First-principles data

| formula | space group | system | functional | result | experiment |
|---|---|---|---|---|---|
| BaZnIn3 | I4mm | - | PBEsol | ξ_clean 3939 nm; twice the first moment of the Eliashberg function α²F(ω) 53 meV²; λ_L (clean limit) 45 nm; logarithmic average phonon frequency ω_log 9.3 meV | - |
| Na2Sn2O3 | R32 | - | r²SCAN | electron effective mass m* 1.36 m_0 | - |
| BaAgSeF | P4/nmm | - | r2SCAN+rVV10 | ρ 6.48 g/cm^3; formation energy with respect to competing phases -64 meV atom⁻¹; E_coh 4.55 eV atom⁻¹ | - |
| RaCuTeF | P4/nmm | - | PBEsol | ΔH_f -1.86 eV atom⁻¹ | - |
| CaIr2Ge2 | I4/mmm | - | r²SCAN | net magnetic moment μ 0.00 Bohr magnetons per atom | - |
| Sc4Se4S | C2/m | - | r²SCAN | calculated E_gap 0.00 eV | - |
| sinhalite (MgAlBO4) | - | - | HSE06 | volume 8.6 A^3/atom | volume = 8.66 Å³/atom (diffraction) |
| Ge2SeCl2 | P-3m1 | - | HSE06 | calculated minimum direct energy gap 1.86 eV | - |
| Al3BS6 | C2 | - | r²SCAN | net magnetic moment μ 0.00 Bohr magnetons per atom | - |
| Na2CdSnO4 | Pmn21 | - | r2SCAN+rVV10 | ΔH_f -1.64 eV atom⁻¹ | - |
| In3AsSe3 | Pmm2 | - | r²SCAN | net magnetic moment μ 0.00 Bohr magnetons per atom | - |
| PbDy2Si2S8 | C2/c | - | r²SCAN | static ε_r 18.6 | - |
| ZrPdSb | P63mc | element: Sb | PBEsol, harmonic | softest optical mode frequency at q = 0 in GGA-PBEsol (negative if unstable) 70 1/cm; highest zone-centre vibrational frequency in PBEsol neglecting LO–TO splitting 196 1/cm; lowest phonon frequency at cell-doubling q-points (PBEsol, negative if imaginary) 58 1/cm; PBEsol frequency of the most unstable phonon mode (negative, or 0 if no mode is unstable) 0 1/cm; PBEsol highest phonon frequency ω_max 212 1/cm; mean vibrational frequency calculated with the PBEsol functional 129 1/cm | - |
| La2HgS2Br4 | C2/m | - | r²SCAN | net magnetic moment μ 0.00 Bohr magnetons per atom | - |
| BaCaPBr | R3m | - | evGW0 from r2SCAN | smallest direct gap from eigenvalue self-consistent GW0 2.98 eV | - |
| CsBiP2Se6 | P21 | - | r2SCAN+rVV10 | ρ 4.95 g/cm^3; formation energy with respect to competing phases -23 meV atom⁻¹; E_coh 3.17 eV atom⁻¹ | - |